Calculated properties

Calculations on rock salt lanthanum phosphide (Fm3̄m) (at the r2SCAN geometry) with LC-ωPBE yield a calculated energy band gap of 4.04 eV.
As measured, Mn7SiO12 (I41/acd) has a = 9.44, c = 18.76 Å (braunite). Calculations on braunite (Mn₇SiO₁₂) with HSEsol yield an a-axis lattice constant of 9.356 Å and a cell length c of 18.515 Å.
Experiment gives Ru2TiSi (Fm-3m) a band gap of 0.24 eV (polycrystal). Calculations on L21 Ru₂TiSi with B3LYP yield a calculated energy band gap of 1.14 eV.
With PBE0, we obtain for RuGa₂ (Fddd) a calculated E_g (direct) of 2.10 eV.
Calculations on AlB2-type yttrium disilicide with DFT-PBEsol yield a ΔE_f of -0.62 eV atom⁻¹.
In the lab, YAu (Pm-3m) shows a = 3.559 Å (CsCl type, 298 K). Calculations on CsCl-type YAu with DFT-r2SCAN yield an a-axis lattice constant of 3.585 Å.
Calculations on YNiC₂ (Amm2) with revPBE+D3 yield a cell volume per atom of 11.8 Å^3/atom.
With vdW-DF-cx, we obtain for Mo5Ge3 (P63/mcm) a ΔE_f of -0.05 eV atom⁻¹.
With DFT-HSE06, we obtain for barite (barium sulfate) a calculated E_g (direct) of 8.13 eV.
In experiments on K2Ca(CO3)2 (R-3m), the volume is 13.83 Å³/atom (diffraction). With HSEsol, we obtain for K₂Ca(CO₃)₂ (R3̄m) a cell volume per atom of 13.4 Å^3/atom.
With MS2, we obtain for chalcopyrite silver aluminum sulfide a ΔE_f of -0.81 eV atom⁻¹.
Experimentally, CeFe4P12 (Im-3) has a band gap of 0.15 eV (optical spectroscopy). Calculations on filled skutterudite CeFe₄P₁₂ (Im3̄) with DFT-PBEsol yield a calculated E_g (direct) of 0.54 eV.
Measurements on LaTi2Al20 (Fd-3m) find a = 14.771 Å (298 K, diffraction). Calculations on LaTi₂Al₂₀ (Fd3̄m) with DFT-r2SCAN yield an a-axis lattice constant of 14.640 Å.
When Tl2Hg3S4 (C2/c) is measured, the volume is 25.07 Å³/atom (293 K, diffraction). With SCAN, we obtain for Tl2Hg3S4 (C2/c) a cell volume per atom of 26.7 Å^3/atom.
When CrB (Cmcm) is measured, a = 2.96, b = 7.81, c = 2.94 Å (diffraction, on the paper's own axes). Calculations on orthorhombic chromium monoboride with MS2 yield an a-axis lattice constant of 2.906 Å, a b of 7.804 Å and a cell length c of 2.903 Å.
Calculations on PtTe (R3̄m) with vdW-DF2 yield a longitudinal acoustic velocity (v_L) of 2.61 km/s, a v_T of 1.37 km/s and a T_Debye of 146 K.
Experimentally, Tl2Hg3Se4 (C2/c) has a volume of 27.26 Å³/atom (293 K, diffraction). With rev-vdW-DF2, we obtain for Tl2Hg3Se4 (C2/c) a cell volume per atom of 28.4 Å^3/atom.
Calculations on Li2In2SiS6 (Cc) with r2SCAN+D3 yield a ΔE_f of -1.05 eV atom⁻¹.
When AgInSe2 (I-42d) is measured, the volume is 27.27 Å³/atom (diffraction). With r2SCAN+D4, we obtain for chalcopyrite silver indium selenide a cell volume per atom of 27.7 Å^3/atom.
In the lab, V4O7 (P-1) shows a = 5.504 Å (four-circle X-ray diffraction, on the paper's own axes). Calculations on V4O7 (P-1) with AM05 yield an a-axis lattice constant of 5.380 Å, a b of 6.646 Å, a cell length c of 7.052 Å, an angle between the b and c axes of 63.93 °, a ∠(a, c) of 69.08 ° and a unit cell angle ∠(a, b) of 73.37 °.
Calculations on CeIr2 (Fd-3m) with r2SCAN+D3 yield a magnetic moment of 0.11 μ_B/atom.
Calculations on C15 LaRu₂ (Fd3̄m) with MS2 yield a ΔE_f of -0.06 eV atom⁻¹.
In the lab, Mg2SiO4 (Pnma) shows a band gap of 8.7 eV (forsterite, 300 K, normal-incidence specular reflectance). With QSGW with the vertex, we obtain for forsterite (magnesium orthosilicate) (Pnma) (at the r2SCAN geometry) a calculated E_g (direct) of 9.48 eV.
Measurements on Bi12SiO20 (I23) find a shear modulus of 33 GPa, a Young's modulus of 84 GPa, a Poisson's ratio of 0.28, a C11 of 128 GPa (cubic, single crystal) and a C12 of 29.7 GPa (cubic, single crystal, 298 K). With DFT (LDA), we obtain for Bi12SiO20 (I23) an isotropic shear modulus of 38.0 GPa, an aggregate Young's modulus of 96.8 GPa, a Poisson's ratio of a randomly oriented polycrystal of 0.276, an elastic modulus C11 of 145 GPa, an elastic modulus C12 of 35.7 GPa and an elastic modulus C13 of 35.7 GPa.
With vdW-DF2, we obtain for Na₃Sn₂ClF₆ (R3̄c) a cell volume per atom of 18.5 Å^3/atom.
As measured, V5Ge3 (I4/mcm) has a = 9.55, c = 4.83 Å (W5Si3 type). Calculations on V₅Ge₃ (I4/mcm) with BLYP yield an a-axis lattice constant of 9.699 Å and a cell length c of 4.923 Å.
With rev-vdW-DF2, we obtain for cubic FeV₂O₄ a compression modulus of 189 GPa.
In the lab, Sb (R-3m) shows a = 4.307, c = 11.273 Å (trigonal). With revPBE+D3, we obtain for rhombohedral antimony (R3̄m) an a-axis lattice constant of 4.293 Å and a cell length c of 10.823 Å.
Calculations on Zn₂Mo₃O₈ (P6₃mc) with DFT-PBE yield a ΔE_f of -1.79 eV atom⁻¹.
Calculations on half-Heusler LaPdBi with DFT-PBEsol yield a cell volume per atom of 26.7 Å^3/atom.
Calculations on cubic cesium lead chloride (Pm3̄m) (geometry from r2SCAN plus rVV10 nonlocal correlation) with G0W0@r2SCAN, plus r2SCAN's shift by spin-orbit coupling yield a calculated E_g (direct) of 2.51 eV.
In experiments on In (I4/mmm), the shear modulus is 3.68 GPa (A6), the Young's modulus is 10.8 GPa (annealed), the Poisson's ratio is 0.45 (tetragonal), the C11 is 45.2 GPa (tetragonal, single crystal), the C12 is 39.5 GPa (single crystal, 293 K) and the C13 is 40.4 GPa (tetragonal, single crystal, 300 K, adiabatic). Calculations on indium (I4/mmm) with vdW-DF3-opt2 yield an isotropic shear modulus of 7.37 GPa, an aggregate Young's modulus of 20.8 GPa, a Poisson's ratio of a randomly oriented polycrystal of 0.410, an elastic modulus C11 of 64.8 GPa, an elastic modulus C12 of 22.3 GPa and an elastic modulus C13 of 32.8 GPa.